DFT results

formula  space group  system  experiment  theory  theoretical band gap Eg [eV]
SrSb2O4  R-3m  -  -  DFT (LDA)  1.97
Ta5Nb2  I4/mmm  -4.5% biaxial strain in the (001) plane, other dimensions held  -  DFT (r2SCAN)  0.00
Fe₂Co₂Pd₅Au₃  Cm  -  -  DFT-PBEsol  0.00
CaOF  C2/m  -  -  LAK  4.16
AgGaP₂Se₆  P-31c  (0001)-plane biaxial strain: -0.5%  unstrained AgGaP2Se6 (α, orthorhombic, Pbca): band gap 2.6 eV  r2SCAN+D3(BJ)  0.83
CsBr₃ (caesium tribromide)  R-3m  -  -  hybrid DFT (HSE06)  3.39
AlBAs₂  Cm  -  -  HSE06@PBE  1.14
stannite CZGSe  I-42m  uniaxially strained by +2% along [110]  unstrained Cu2ZnGeSe4 (I-4): band gap 1.38 eV (powder, diffuse reflectance)  hybrid DFT (HSE06)  0.80
Hf₃TiC₂O₂  P-3m1  -  -  DFT (r2SCAN)  0.00
Ti₂Fe₃Al  P4/mmm  +3% uniaxial deformation along [001], cell otherwise fixed  -  DFT (r2SCAN)  0.00
IrCu₄Ag₄  I4/mmm  -  -  DFT-PBEsol  0.00
ZrTeSe  P1  P1 ordering, 67% unlike pairs  -  DFT-PBEsol  0.00
chalcopyrite copper gallium disulfide  -  (110)-plane biaxial strain: -3.6%  unstrained CuGaS2 (chalcopyrite, I-42d): band gap 2.5 eV  B1WC  2.20
In₃GaAs₂Sb₂  Pmm2  biaxially strained by +3% in the (001) plane, cell otherwise fixed  -  optB88-vdW  0.00
hexagonal tricobalt nitride  -  biaxially strained by -1.5% in the (11-20) plane, cell otherwise fixed  -  hybrid DFT (HSE06)  0.00
Zr4AuCu  I422  -  -  DFT-PBEsol  0.00
NpBr₃ (neptunium(III) bromide)  P6₃/m  -  -  HISS  4.37
tetragonal perovskite barium zirconium trisulfide  -  -  BaZrS3 (Pnma): band gap 1.78 eV (powder, diffuse reflectance)  hybrid DFT (HSE06)  1.80
NbS₂ (niobium disulphide)  I4₁/a  -  NbS2 (2H, P63/mmc): band gap 0 eV (a metal, no gap)  hybrid DFT (HSE06)  0.76
Rb₂LiAuH₆  I4/mmm  uniaxially strained by +1% along [100]  -  hybrid DFT (HSE06)  3.62
RbBrF₂  R-3m  lattice fixed to that of CsBrF₂  -  DFT (r2SCAN)  3.50
ZrTiPd₂Si₂  I-4  -  -  hybrid DFT (HSE06)  0.00
Fr₄NaAg₃S₄  C2/m  at 2 GPa  -  hybrid DFT (HSE06)  2.74
Sc₄PSeS₂  P2/m  (100)-plane biaxial strain: +1%  -  DFT-PBEsol  0.00
TaFeN₄  P2₁2₁2  -  -  hybrid DFT (HSE06)  0.00
GaBiSe₂Te  P3m1  (0001)-plane biaxial strain: +1.6%  -  mBEEF  0.00
W2SSe3  P3m1  -  -  rev-vdW-DF2  0.88
Ti4W5  P-3m1  -2% biaxial strain in the (10-10) plane  -  hybrid DFT (HSE06)  0.00
AgInTeSe  C2  -  -  hybrid DFT (HSE06)  0.99
BaCaTiSe₄  P2₁/m  -  -  hybrid DFT (HSE06)  2.59
Mn₂NiGa₃  P4/mmm  -  -  BLYP  0.00
IrSn₂  Fm-3m  -  band gap 0 eV (a metal, no gap)  PBEsol+SOC  0.00